Calculated properties

hcp Ag (space group P63/mmc); GGA-PBEsol; mass per unit volume: 10.76 g/cm³; average nearest-neighbor distance ⟨dNN⟩: 2.849 Å; unit-cell parameter a: 2.849 Å; unit-cell parameter c: 4.736 Å; mean distance d_avg of the 12 nearest atoms from the Ag site: 2.866 Å [experiment: a = 2.93, c = 4.79 Å (diffraction); Ag (Fm-3m): density 10490 kg/m³ (>99% pure)]
MnFe4Ni11 (space group Cm), biaxially strained by -1.2% in the (010) plane; MEAM (force field); volume per atom: 11.2 Å³ per atom